optB86b-vdW gives rhombohedral In5Ga2As3Sb4 [R3m] (remark: doubtful: it includes the strain energy of another functional's geometry) a formation enthalpy of -0.1 eV/atom.
optB88-vdW gives orthorhombic NbAuAg [Cmme] a mean density of states in a window of roughly ±0.2 eV centred on EF of 0.386 states/eV per atom.
DFT-PBEsol predicts that ZrPd2Ga [P63/mmc] has a C33 of 270.9 GPa, a C44 of 43.05 GPa, a Voigt-Reuss-Hill Poisson ratio ν_VRH of 0.353, a longitudinal sound velocity vl (polycrystalline) of 5.046 km s⁻¹, an aggregate shear-wave velocity VS of 2.406 km s⁻¹ and a Debye temperature from elastic constants of 315.1 K.
optPBE-vdW predicts that orthorhombic Zr2NbIr2 [Immm] has a computed energy gap of 0.0 eV.
Stillinger-Weber (force field) gives Zn5Se4Te [I-4m2] (-2% biaxial strain in the (100) plane) an average volume per atom of 23 Å³ per atom.
r2SCAN+D3(BJ) gives AlSbSiS [P3m1] a formation enthalpy of -0.4 eV/atom.
DFT (r2SCAN) predicts that trigonal ordered Hg0.75Zn0.25S0.75Se0.25 [P3m1] (in the Cd3ZnS3Se lattice) (remark: without LO-TO splitting) has a top zone-centre optical mode of 325 1/cm.
MACE-MPA-0 (machine-learned potential) gives tetragonal WCo2Ni [P4/mmm] a formation enthalpy of 0.0 eV/atom.
DFT-PBEsol predicts that tetragonal BeIn2SiN4 [I-42m] has a lowest optical phonon frequency at Γ (imaginary shown as negative) of 153.2 1/cm, a direction-averaged optical dielectric constant of 6.327 and a static refractive index n(0) averaged over directions of 2.515.
DFT-PBEsol gives monoclinic KTlS5 [Cm] an average volume per atom of 26 Å³ per atom.
DFT-PBEsol predicts that monoclinic MgCd5S6 [Cm] (ε_biax = -2.4% in the (010) plane) (remark: doubtful) has a direction-averaged optical dielectric constant of 5.879 and a static refractive index n(0) averaged over directions of 2.425.
DFT (LDA) predicts that tetragonal WRu2Co [P4/mmm] has a mean density of states in a window of roughly ±0.2 eV centred on EF of 0.837 states/eV per atom and an average Fermi velocity of 4.188 10⁵ m/s.
DFT (LDA) gives tetragonal YScIn2N4 [P4/mmm] (remark: without LO-TO splitting) a top zone-centre optical mode of 494 1/cm.
hybrid DFT (HSE06) predicts that tetragonal Sc2GaN3 [I4/mmm] (ε_biax = -1% in the (001) plane) has an a-axis length of 3.102 Å, a c-axis lattice parameter of 13.24 Å, a crystallographic density Dx of 5.257 g/cm³, a mean distance to the closest neighbouring atom of 2.158 Å, a shortest bond length from Ga to its first coordination sphere of 2.163 Å and a maximum first-shell bond length around gallium of 2.193 Å.
DFT (LDA) gives orthorhombic PtCuS2 [Pmna] (remark: doubtful: it includes the strain energy of another functional's geometry) a formation enthalpy of -0.4 eV/atom.
Experiment gives LaGe (Cmcm) a volume of 26.46 Å³/atom (diffraction). PET-OMAD-S (machine-learned potential) predicts that orthorhombic lanthanum monogermanide [Pnma] has an average volume per atom of 26 Å³ per atom.